First-principles data

## tetragonal perovskite PTO
LDA results
mean atomic volume: 12.0 Å³ per atom
experiment: volume = 12.62 Å³/atom (298 K, diffraction)

## CuYTe$_2$O$_8$ (No. 2)
GGA-PBEsol results
mean atomic volume: 12.3 Å³ per atom

## BiLuO$_3$ (No. 148), at 2 GPa
PET-MAD-S 1.6 (machine-learned potential) results
mean atomic volume: 14.5 Å³ per atom

## silicon carbide (SiC) (No. 65), at 2 GPa
r2SCAN+D3(BJ) results
mean atomic volume: 14.1 Å³ per atom
experiment: SiC (R3m) at ambient pressure: volume = 10.34 Å³/atom (diffraction)

## Mo$_3$TaN$_4$ (No. 164)
MACE-MPA-0 (machine-learned potential) results
mean atomic volume: 10.2 Å³ per atom

## ordered Mg$_{0.25}$Cd$_{0.25}$Zn$_{0.5}$S (No. 8), (001) plane strained biaxially by +2.4%
GGA-PBEsol results
mean atomic volume: 21.7 Å³ per atom

## Al$_5$GaN$_5$Sb (No. 156)
r²SCAN results
mean atomic volume: 13.2 Å³ per atom

## NbCo2Al3 (P4/mmm)
GGA-PBEsol results
mean atomic volume: 12.9 Å³ per atom

## ordered Al$_{0.4}$In$_{0.6}$P$_{0.8}$Sb$_{0.2}$ (No. 160)
SevenNet-l3i5 (machine-learned potential) results
mean atomic volume: 25.9 Å³ per atom

## CdCaSrTeO$_6$ (No. 8)
HSE06 results
mean atomic volume: 13.4 Å³ per atom

## white tin (tin)
PBEsol+D3(BJ) results
mean atomic volume: 25.8 Å³ per atom
experiment: volume = 27.05 Å³/atom (diffraction)

## Ta$_2$LuYO$_8$ (No. 5)
MS0 results
mean atomic volume: 12.1 Å³ per atom

## ordered Mo$_{0.5}$W$_{0.5}$Se$_{1.75}$S$_{0.25}$ (No. 8), -1% strain applied along the [001] axis
r2SCAN+D3(BJ) results
mean atomic volume: 20.1 Å³ per atom

## RhKS$_2$ (No. 164)
r²SCAN results
mean atomic volume: 20.2 Å³ per atom

## ZrScN (No. 187)
HSE06 results
mean atomic volume: 15.8 Å³ per atom

## aluminum nitride (AlN) (No. 225), (111) plane strained biaxially by -1%
N12 results
mean atomic volume: 7.9 Å³ per atom
experiment: unstrained AlN (P63mc): volume = 10.43 Å³/atom (diffraction)

## B$_5$N$_2$PAs$_2$ (No. 160)
HSEsol results
mean atomic volume: 9.9 Å³ per atom

## IrBaCl$_6$ (No. 166)
SevenNet-0 (machine-learned potential) results
mean atomic volume: 26.9 Å³ per atom

## Sb$_2$Te$_5$ (No. 43)
TM results
mean atomic volume: 38.7 Å³ per atom

## ScIn2N3 (Immm)
PET-OMat-S (machine-learned potential) results
mean atomic volume: 12.6 Å³ per atom

## Pt3S2 (R32)
HSE06 results
mean atomic volume: 16.9 Å³ per atom

## Ga$_2$Se$_2$Te (No. 109), (100) plane strained biaxially by +3%
LDA results
mean atomic volume: 28.7 Å³ per atom
experiment: unstrained Ga2Se2Te (I41md): volume = 28.26 Å³/atom (diffraction)

## ordered Cd$_{0.5}$Hg$_{0.5}$Se$_{0.25}$Te$_{0.75}$ (No. 25)
r²SCAN results
mean atomic volume: 33.7 Å³ per atom

## hexagonal lithium phosphide, at 6 GPa
MACE-MPA-0 (machine-learned potential) results
mean atomic volume: 13.0 Å³ per atom
experiment: Li3P (P63/mmc) at ambient pressure: volume = 14.63 Å³/atom (167 K, diffraction)